DFT results

## hexagonal GST124
DFT (PBE) results
DOS near EF (about ±0.2 eV): 0.324 states/eV per atom

## ZnCu [No. 99], fixed MgCu cell
vdW-DF2 results
remark: doubtful
DOS near EF (about ±0.2 eV): 0.304 states/eV per atom

## bcc iron
DFT (PBEsol) results
DOS near EF (about ±0.2 eV): 0.949 states/eV per atom
average band velocity magnitude at EF: 4.151 10⁵ m/s
spin polarisation near the Fermi level: 44.62 %
Hill-averaged shear modulus GH: 101.2 GPa
Young's modulus E in the Hill approximation: 262.4 GPa
elastic stiffness constant C11: 315.0 GPa
measured: shear modulus 81 GPa (bcc), Young's modulus 206 GPa (293 K), C11 234 GPa (bcc, single crystal, 298 K)

## HfZrSe4 [No. 166], +3% biaxial (0001) strain at constant perpendicular cell length
DFT (PBE) results
DOS near EF (about ±0.2 eV): 0.261 states/eV per atom

## BaNiSTe [Pmm2], at 4 GPa
SCAN results
remark: doubtful: the average over energy may be far from the value at the Fermi level itself, and can even change the other way
DOS near EF (about ±0.2 eV): 0.511 states/eV per atom

## nickel disilicide (NiSi2) [No. 225], P = 16 GPa
DFT (PBE) results
DOS near EF (about ±0.2 eV): 0.287 states/eV per atom
average band velocity magnitude at EF: 6.224 10⁵ m/s
direction-averaged Drude plasma frequency: 5.368 eV
(ρλ)_avg over directions: 13.22 10⁻¹⁶ Ω m²
measured: NiSi2 (Fm-3m) at ambient pressure: plasma energy 4.6 eV (Drude fit to optical constants)

## L12 Pt3Ge [No. 221]
DFT (r2SCAN) results
DOS near EF (about ±0.2 eV): 0.362 states/eV per atom
average band velocity magnitude at EF: 3.312 10⁵ m/s
Hill-averaged shear modulus GH: 52.10 GPa
Young's modulus E in the Hill approximation: 145.3 GPa
elastic stiffness constant C11: 287.3 GPa
elastic stiffness constant C12: 201.0 GPa

## MgAgCu [Imma]
rev-vdW-DF2 results
DOS near EF (about ±0.2 eV): 0.385 states/eV per atom

## MoW6Co [No. 187]
DFT (PBEsol) results
DOS near EF (about ±0.2 eV): 1.249 states/eV per atom
spin polarisation near the Fermi level: -15.41 %
largest atomic spin magnetic moment: 0.578 μB

## rock-salt lanthanum arsenide [No. 225], under biaxial strain of -2.4% in the (001) plane
DFT (PBE) results
remark: doubtful
DOS near EF (about ±0.2 eV): 0.108 states/eV per atom

## MgCrO3 [Pm-3m], on the lattice of MgVO3
DFT (PBE) results
DOS near EF (about ±0.2 eV): 0.736 states/eV per atom
spin polarisation near the Fermi level: 99.88 %
largest atomic spin magnetic moment: 1.780 μB

## Ga2NAs [P3m1], on the lattice of Ga2NP
DFT (r2SCAN) results
DOS near EF (about ±0.2 eV): 0.100 states/eV per atom

## BiGaTe2H2 [Pmm2]
DFT (r2SCAN) results
DOS near EF (about ±0.2 eV): 0.250 states/eV per atom

## InBSb2 [P3m1]
DFT (PBE) results
DOS near EF (about ±0.2 eV): 0.258 states/eV per atom
average band velocity magnitude at EF: 4.527 10⁵ m/s

## ScTaMo2 [No. 10]
DFT (PBE) results
DOS near EF (about ±0.2 eV): 0.965 states/eV per atom
average band velocity magnitude at EF: 4.141 10⁵ m/s

## orthorhombic Ti3Sn
DFT (r2SCAN) results
DOS near EF (about ±0.2 eV): 0.860 states/eV per atom

## WNb [No. 221], fixed WMo cell
DFT-LDA results
DOS near EF (about ±0.2 eV): 0.475 states/eV per atom
average band velocity magnitude at EF: 9.902 10⁵ m/s
direction-averaged Drude plasma frequency: 9.146 eV
(ρλ)_avg over directions: 6.102 10⁻¹⁶ Ω m²

## gamma-TiCu [No. 129], under biaxial strain of -0.75% in the (110) plane
LDA (VWN) results
DOS near EF (about ±0.2 eV): 0.593 states/eV per atom
average band velocity magnitude at EF: 3.879 10⁵ m/s

## WNbS2Se2 [No. 156]
DFT-LDA results
DOS near EF (about ±0.2 eV): 0.490 states/eV per atom

## SnCdS2 [P4mm], at 1.5 GPa
DFT (PBEsol) results
remark: doubtful
DOS near EF (about ±0.2 eV): 0.218 states/eV per atom

## CSi7 [No. 215]
GFN1-xTB (tight binding) results
DOS near EF (about ±0.2 eV): 0.139 states/eV per atom
Hill-averaged shear modulus GH: 52.47 GPa
Young's modulus E in the Hill approximation: 135.1 GPa
elastic stiffness constant C11: 155.3 GPa
elastic stiffness constant C12: 81.15 GPa
elastic stiffness constant C44: 66.21 GPa

## Nb2V2GeSi [No. 99], fixed Hf2V2GeSi cell
DFT (PBEsol) results
DOS near EF (about ±0.2 eV): 0.586 states/eV per atom

## Fe2PBi [No. 187]
LAK results
DOS near EF (about ±0.2 eV): 0.723 states/eV per atom
average band velocity magnitude at EF: 4.046 10⁵ m/s
spin polarisation near the Fermi level: -30.03 %
largest atomic spin magnetic moment: 2.592 μB

## VMoCo2Si2 [No. 115], P = 4.5 GPa
DFT (PBE) results
remark: doubtful
DOS near EF (about ±0.2 eV): 0.934 states/eV per atom